First-principles data

Be2SbO3F (R3); diffusion Monte Carlo on cohesion (with LDA's fixed nodes); diffusion Monte Carlo cohesive energy: 5.16 eV atom⁻¹
Ti7Ni4SiB12 (Pmmm); DFT-r2SCAN; net spin moment: 0.00 μ_B/atom
B1 Mn4 Si1 (P3m1); DFT-r2SCAN; bulk elastic modulus: 115 GPa
ScHf3N5 (Cmcm); DFT-r2SCAN; ρ: 10.17 g/cm³; energy of cohesion: 7.15 eV atom⁻¹
Cu1 La2 N4 Si1 (P1); DFT-r2SCAN; ρ: 5.94 g/cm³; energy above the lowest-energy combination of other phases: 117 meV atom⁻¹; energy of cohesion: 5.58 eV atom⁻¹; total DOS at the Fermi energy: 0.05 per eV per atom
Ca2CrSiO7·3H2O (R3); DFT-HSE06; calculated minimum direct band gap: 3.48 eV
FePd7Be8 (Fd-3m); DFT-r2SCAN; ρ: 8.38 g/cm³; energy above the lowest-energy combination of other phases: 38 meV atom⁻¹; energy of cohesion: 4.47 eV atom⁻¹; total DOS at the Fermi energy: 0.15 per eV per atom
Au2 O3 Sn2 (P1); r2SCAN+rVV10; ρ: 11.05 g/cm³; energy above the lowest-energy combination of other phases: 45 meV atom⁻¹; energy of cohesion: 4.53 eV atom⁻¹; total DOS at the Fermi energy: 0.11 per eV per atom
FeOsO4 (I41md); r2SCAN+U; ρ: 8.06 g/cm³; energy above the lowest-energy combination of other phases: 6 meV atom⁻¹
Ag2 C1 F5 Mn1 O2 (P-1); r2SCANh; maximum on-site magnetic moment: 3.25 μ_B; saturation magnetization: 0.00 T; min(E_non-FM) − EFM: -31 meV per magnetic atom
Mo7C2 (P-3m1); DFT-r2SCAN; V/N: 13.7 Å³ per atom
ZrV2O6 (C2/c); r2SCAN+U; ΔHf: -2.90 eV atom⁻¹
Mg3 Nb1 O5 (I4mm); DFT-r2SCAN; net spin moment: 0.00 μ_B/atom
ordered Ba0.4Sr0.6O (P-3m1); DFT-r2SCAN; ρ: 5.55 g/cm³; energy above the lowest-energy combination of other phases: 13 meV atom⁻¹; energy of cohesion: 5.24 eV atom⁻¹
PtGaSi2 (R-3m); DFT-r2SCAN; calculated energy gap: 0.00 eV
Fe4CoB3 (I4/mcm), (211) surface; DFT-PBEsol; surface formation energy: 3.29 J/m2
SbOF (P21/m); r2SCAN+rVV10; ΔHf: -1.92 eV atom⁻¹
CuGa2PN4 (I-42m); AFQMC on cohesion (with the RPA's size correction); atomisation energy per atom calculated with AFQMC: 4.57 eV atom⁻¹; correlation fraction of the cohesive energy (E_coh^corr/E_coh): 50 %
Cd1 Ni1 Pd2 Rh2 Zn4 (P4/mmm); DFT-HSE06; calculated energy gap: 0.00 eV
alpha-vanadium pentoxide; DFT-HSE06; calculated minimum direct band gap: 3.63 eV [observed: smallest direct gap = 2.3 eV (powder, diffuse reflectance)]
Mo7 O24 Sr9 (R-3); DFT-r2SCAN; elastic shear modulus: 72 GPa; modulus of elasticity in tension: 187 GPa
(11-20)-oriented Ge2 S6 V3 surface (R-3); DFT-r2SCAN (remark: perhaps lowered by a distortion); surface formation energy: 0.78 J/m2
(11-22)-oriented hexagonal Cr5Si3 surface (P6_3/mcm); DFT-r2SCAN; E_vac − EF: 4.37 eV
As2 Ga2 Zn1 (P-3m1); r2SCAN+rVV10; ρ: 5.52 g/cm³; energy above the lowest-energy combination of other phases: 40 meV atom⁻¹; energy of cohesion: 3.09 eV atom⁻¹; total DOS at the Fermi energy: 0.10 per eV per atom
CuAl2O4 (Imma); r2SCAN+U; ΔHf: -2.60 eV atom⁻¹ [observed: CuAl2O4 (Fd-3m): formation enthalpy = -1824 kJ/mol (powder, DSC of the reaction with CO)]
Co1 Fe1 N4 Sr4 (C2/m); DFT-r2SCAN; ρ: 4.40 g/cm³; energy above the lowest-energy combination of other phases: 25 meV atom⁻¹; energy of cohesion: 4.29 eV atom⁻¹; total DOS at the Fermi energy: 0.17 per eV per atom
B2 C1 O6 Sb1 (P2_1/c); r2SCAN+rVV10; net spin moment: 0.00 μ_B/atom
gamma-Fe2WO6; r2SCAN+U; calculated minimum direct band gap: 2.72 eV
O4 Os1 Sc1 (I4_1md); DFT-HSE06; calculated minimum direct band gap: 1.68 eV; bandgap calculated with spin–orbit coupling (SOC): 1.56 eV; ρ: 7.29 g/cm³; energy above the lowest-energy combination of other phases: -36 meV atom⁻¹
MnCoNiSi (F-43m); DFT-r2SCAN; net spin moment: 1.47 μ_B/atom
La1 Si3 Sn3 (R-3); DFT-r2SCAN; net spin moment: 0.00 μ_B/atom
(100)-oriented C4 Hf1 Nb5 surface (C2/m); DFT-r2SCAN; E_vac − EF: 4.20 eV